DFT results

r²SCAN run on monoclinic Nb8MgC6As4 [P2/m] finished: average volume per atom = 14.5 Å³ per atom
r²SCAN+rVV10 run on tetragonal BeHgTe2 [I-42d] finished: average volume per atom = 27.7 Å³ per atom
PBEsol run on cubic Ti3As3Te [I-43m] finished: average volume per atom = 19.0 Å³ per atom
r²SCAN run on Ca2HfO4 [Pbam] finished: average volume per atom = 13.1 Å³ per atom
PBEsol run on monoclinic Ag [C2/m] finished: average volume per atom = 18.4 Å³ per atom [observed: Ag (Fm-3m): volume = 17.05 Å³/atom (293 K, diffraction)]
HSE06 run on orthorhombic K3MoO5H [Pnma] finished: average volume per atom = 19.1 Å³ per atom
r²SCAN run on Ca2VSbO6 [Cmc21] finished: average volume per atom = 14.8 Å³ per atom
r²SCAN run on orthorhombic Pb5In10Zr3Sc2 [F222] finished: average volume per atom = 23.9 Å³ per atom